PBE+D3(BJ) run on monoclinic Ga2S3 (Cc) finished: computed minimum direct band gap = 1.673 eV; vs measured: band gap = 3.2 eV
r2SCAN+rVV10 run on Ge₂NiSi₂Zr (C2, monoclinic) finished: electronic density of states near the Fermi level (within about 0.2 eV) = 0.474 states/eV per atom
hybrid DFT (HSE06) run on GeSi (P3m1, trigonal), ε_[0001] = +1%, uniaxial finished: computed minimum direct band gap = 1.578 eV
PET-OMat-S (machine-learned potential) run on Ge₁₁Pb₅ (P3m1, trigonal), +3% (0001) biaxial strain finished: strain energy E_s = 14.60 meV per atom, average in-plane stress (tensile positive) = 2.535 GPa
r2SCAN+D3(BJ) run on NbWS4 (Cm), +2% biaxial strain in the (100) plane finished: unit-cell parameter a = 12.15 Å, unit cell dimension b = 3.319 Å, unit-cell edge length c = 5.768 Å, calculated density = 5.859 g cm⁻³, mean nearest-neighbour distance = 2.429 Å, minimum first-shell coordination distance d_min of S = 2.416 Å
DFT (PBEsol) run on niobium phosphide (I4₁md, tetragonal) finished: atomic volume = 15.5 Å^3/atom
DFT (PBEsol) run on MoS₃Ti (P2₁/m, monoclinic) finished: unit-cell parameter a = 6.018 Å, unit cell dimension b = 3.219 Å, unit-cell edge length c = 8.648 Å, calculated density = 4.932 g cm⁻³, mean nearest-neighbour distance = 2.382 Å, lattice angle β of the conventional cell = 105.3 deg
SevenNet-l3i5 (machine-learned potential) run on HfO₉Pb₃Zr₂ (Cmmm, orthorhombic) (remark: without LO-TO splitting) finished: maximum zone-center phonon frequency (no LO-TO splitting) = 757 1/cm
DFT (PBEsol) run on AlGa₄In₂O₁₂Sc (P1, triclinic) finished: computed electronic band gap = 2.16 eV
DFT (PBE) run on GaS₈V₄ (F4̄3m, cubic), ε_[001] = +1.2%, uniaxial finished: largest single-site spin moment (m_max) = 1.210 μB, strain energy E_s = 0.739 meV per atom, stress along the uniaxial loading direction (positive for tension) = 1.158 GPa; vs measured: unstrained GaS8V4 (rhombohedral lacunar spinel, R3m): ordered moment = 0.22 μB (for V, 1.5 K, powder neutron diffraction)
DFT (r2SCAN) run on O₅TaV (Pm, monoclinic) (remark: doubtful) finished: CBM effective mass = 0.80 mₑ
DFT (r2SCAN) run on C₄HfTa₂W (R3m, rhombohedral) finished: atomic volume = 11.2 Å^3/atom
MACE-MPA-0+D3(BJ) (machine-learned potential) run on arsenic triselenide, two-dimensional crystal, uniaxially strained in-plane by +2.4%, normal to a shortest lattice vector, remaining dimensions unchanged finished: strain energy E_s = 1.261 meV per atom, in-plane uniaxial stress (+ tensile, − compressive) = 0.473 N/m
DFT (r2SCAN) run on Ge₅N₈Si (Pm, monoclinic), -0.8% (001) biaxial strain finished: atomic volume = 11.9 Å^3/atom
DFT (PBEsol) run on AlGa₄InN₆ (P3m1, trigonal) finished: atomic volume = 11.9 Å^3/atom
DFT (PBE) run on MnO₆Sr₂Ti (P4/mmm, tetragonal), at 4 GPa (remark: not the ground state) finished: atomic volume = 11.5 Å^3/atom